{"formula": "KRuO3", "sg": "R-3, no. 148", "xc": "r2SCAN+rVV10", "total magnetic moment per atom [μB per atom]": 0.0}
{"formula": "GePN3", "sg": "Cc", "xc": "r2SCAN meta-GGA", "calculated direct gap Eg^dir [eV]": 4.36}
{"formula": "BaPtF4", "sg": "I4/mcm, no. 140", "xc": "r2SCAN meta-GGA", "atomic volume [A^3/atom]": 18}
{"formula": "TlTh2Te6", "sg": "Immm", "xc": "r2SCAN+rVV10", "calculated Eg [eV]": 0.0}
{"formula": "SrMn4Al8", "sg": "I4/mmm", "xc": "r2SCAN meta-GGA", "site magnetic moment (max.) [μB]": 3.22, "magnetic polarization J [T]": 0.00, "magnitude of the spin polarisation P at the Fermi energy [%]": 0.0, "lowest energy among non-FM spin configurations, referenced to FM [meV per magnetic atom]": -22}
{"formula": "GdAg4Si2", "sg": "Cmmm, no. 65", "xc": "r2SCAN meta-GGA", "E_f [eV atom⁻¹]": -0.3}
{"formula": "K2ScCrF6", "sg": "Fm-3m, no. 225", "xc": "r2SCAN+U", "atomic volume [A^3/atom]": 16}
{"formula": "BaPb2I6", "sg": "P-62m, no. 189", "xc": "vdW-DF-cx", "atomic volume [A^3/atom]": 37}
{"formula": "PaTaO5", "sg": "Pmma, no. 51", "xc": "r2SCAN meta-GGA", "atomic volume [A^3/atom]": 14}
{"formula": "Ba2PI", "sg": "R-3m, no. 166", "xc": "HSEsol", "calculated direct gap Eg^dir [eV]": 1.83, "calculated Eg^SOC [eV]": 1.79, "theoretical density [g/cm3]": 4.58, "energy above the lowest-energy combination of other phases [meV/atom]": -82, "experiment": "density = 4.48 g/cm³ (anti-α-NaFeO2 type)"}
{"formula": "TiAuAl", "sg": "F-43m, no. 216", "xc": "HSE06 hybrid DFT", "calculated direct gap Eg^dir [eV]": 1.23}
{"formula": "CdSe", "sg": "P63/mmc", "xc": "r2SCAN+rVV10", "E_f [eV atom⁻¹]": -0.6, "experiment": "CdSe (P63mc): formation enthalpy = -0.7483 eV/atom (298 K, third-law analysis of optical vapour pressures and published emf data)"}